First-principles data

Formula	Symmetry	Case	Functional	Remark	Result	experiment
Fe₃Co₃Si₂	R3m	under biaxial strain of -3% in the (0001) plane	PBEsol	-	lattice parameter a 3.815 Å; lattice constant c 19.70 Å; volumetric mass density 8.032 g/cm3; avg. NN distance rNN 2.343 Å; shortest bond length from Si to its first coordination sphere 2.334 Å; longest center-to-vertex distance in the Si coordination polyhedron 2.488 Å	-
Mg₂GeZnO₄	P4/mmm	-	r²SCAN+rVV10	doubtful: it includes the strain energy of another functional's geometry	ΔEf -1.99 eV atom⁻¹	-
ordered W₀.₁₂₅Mo₀.₈₇₅	P2/m	under biaxial strain of -2.4% in the (100) plane	LDA	-	cell volume per atom 14.9 Å³/atom	-
Li₇Mg	P-6m2	under biaxial strain of +1.6% in the (0001) plane	PBEsol	doubtful: the k-mesh, or the interpolation on it, may be too coarse	lattice constant c 4.990 Å; volumetric mass density 0.735 g/cm3; avg. NN distance rNN 3.065 Å; shortest bond length from Li to its first coordination sphere 3.064 Å; longest center-to-vertex distance in the Li coordination polyhedron 3.106 Å; εzz (z normal to the (0001) plane) -0.822 %	-
MnCo₂Ge	Fm-3m	-	PW91	-	density of states within about 0.2 eV of the Fermi energy 0.314 states/eV per atom; average vF 5.150 10⁵ m/s; spin polarization around the Fermi energy 98.49 %; largest on-site spin moment 2.951 μB	ordered moment = 3.25 μB (for Mn, XMCD)
VPt₃Se₈	P-3m1	-1% uniaxial strain parallel to [1-100]	PBE+D3(BJ)	-	average strain perpendicular to the loading direction 0.375 %	-
HfZr₂SiO₈	C222	-	MACE-MPA-0+D3(BJ) (machine-learned potential)	-	isotropic shear modulus μ (Hill approximation) 48.44 GPa; Young's modulus E in the Hill approximation 133.6 GPa; Poisson's ratio (Voigt–Reuss–Hill average) 0.379; aggregate compressional wave velocity VP 6.684 km/s; transverse elastic wave velocity in the polycrystal 2.954 km/s; ΘD (elastic) 423.4 K	-
FeSeS	Pmn2₁	under biaxial strain of +2.4% in the (100) plane	PET-OMAD-S (machine-learned potential)	-	lowest optical phonon frequency at Γ (imaginary shown as negative) 157.2 1/cm	-
Y3GaAl4O12	R3	-	LDA	-	calculated VBM–CBM gap 3.55 eV	-
BaCaTi₂O₆	P4/mmm	-	rigid-ion Morse (force field)	-	cell volume per atom 12.1 Å³/atom	-
Sn₅Ge₆Si₃	R3m	under biaxial strain of -0.5% in the (0001) plane	GFN1-xTB (tight binding)	-	strain energy per atom 0.406 meV atom⁻¹; mean in-plane stress (negative in compression) -0.524 GPa	-
FePt₃B₄	Pm	-	PBEsol	-	mean distance between the platinum site and the 7 closest atoms 2.377 Å	-
K₄CdP₂	R-3m	-	MS2	-	harmonic average of the effective mass of holes over crystal directions 2.425 m_0	-
Pb₂Si	Imm2	-	LAK	-	density of states within about 0.2 eV of the Fermi energy 0.193 states/eV per atom	-
NbCrCN	P3m1	-	r2SCAN	-	cell volume per atom 9.9 Å³/atom	-
β1-Ni₃Si	-	-	MS2	-	average vF 1.798 10⁵ m/s	-
defect chalcopyrite HgGa2Se4	I-4	+1% biaxial strain in the (001) plane	r2SCAN	-	calculated VBM–CBM gap 1.36 eV	unstrained HgGa2Se4 (I-4): band gap = 1.95 eV (300 K, unpolarized, optical absorption)
SrAg₂Ge₂	I4/mmm	-	r2SCAN	-	density of states within about 0.2 eV of the Fermi energy 0.293 states/eV per atom	-
LaB₆	Pm-3m	+1.5% uniaxial strain parallel to [001]	PBEsol	-	cell volume per atom 10.2 Å³/atom	unstrained LaB6 (Pm-3m): volume = 10.26 Å³/atom (diffraction)
FePtPdNi	Cmmm	under biaxial strain of +1.5% in the (001) plane	PET-OMat-S (machine-learned potential)	-	cell volume per atom 13.9 Å³/atom	-
TaTiRu3Co3	P4mm	-	r2SCAN	-	cell volume per atom 12.9 Å³/atom	-
ordered AgCl₀.₆I₀.₄	Immm	under biaxial strain of +3% in the (001) plane	PBEsol	doubtful	harmonic average of the effective mass of holes over crystal directions 0.596 m_0	-
ordered Si₂.₂₅Ge₀.₇₅N₄	P1	under biaxial strain of -0.5% in the (100) plane	r2SCAN	without LO-TO splitting	highest-frequency Γ mode without LO–TO splitting 1041 1/cm	-
bcc Fe	Im-3m	-	PBE	-	magnetic moment 2.14 μ_B/atom	saturation moment per atom = 2.2 μB (bulk)
TiAlCo₄	F-43m	-	LDA	-	density of states within about 0.2 eV of the Fermi energy 1.229 states/eV per atom; largest on-site spin moment 0.000 μB	-
B1 InAs	-	-	PBEsol	-	aggregate compressional wave velocity VP 3.975 km/s; transverse elastic wave velocity in the polycrystal 2.019 km/s; ΘD (elastic) 238.3 K	InAs (F-43m): longitudinal speed of sound = 4.2 km/s, transverse speed of sound = 2.35 km/s; InAs (zinc blende, F-43m): Debye temperature = 247 K
In₃GaSe₃S	-	free-standing 2D crystal, biaxially strained in plane by +0.75%	PBEsol	-	calculated VBM–CBM gap 1.55 eV	-
Cd₂InAl₃O₈	Cm	+4.5% biaxial strain in (001), no Poisson relaxation	PBEsol	-	avg. NN distance rNN 1.997 Å; shortest bond length from In to its first coordination sphere 2.216 Å; longest center-to-vertex distance in the In coordination polyhedron 2.283 Å	-
MoSTe	R3m	+2% uniaxial strain parallel to [1-100]	optB86b-vdW	-	cell volume per atom 21.2 Å³/atom	-
Cd2SSe	P-4m2	-3% biaxial strain in the (001) plane	Stillinger-Weber (force field)	without LO-TO splitting	highest-frequency Γ mode without LO–TO splitting 371 1/cm	-
B₆N₅P	Cm	-	SevenNet-l3i5 (machine-learned potential)	-	ΘD (elastic) 1326 K	-
Zr3SiO8	P4/mmm	-	LDA	-	cell volume per atom 10.0 Å³/atom	-